Cu2Al [Cmmm] / PET-OMAD-S (machine-learned potential) / V/N 12.3 Å³/atom
CmNi2 [#227] / DFT (r2SCAN) (remark: not the ground state) / V/N 15.2 Å³/atom
Zr4RhCu [Cmmm] / DFT (r2SCAN) / V/N 19.3 Å³/atom
sodium aluminum selenide (NaAlSe2) [#166] / PBEsol+D3 / V/N 20.4 Å³/atom; vs measured: NaAlSe2 (C2/c): volume = 24.88 Å³/atom (diffraction)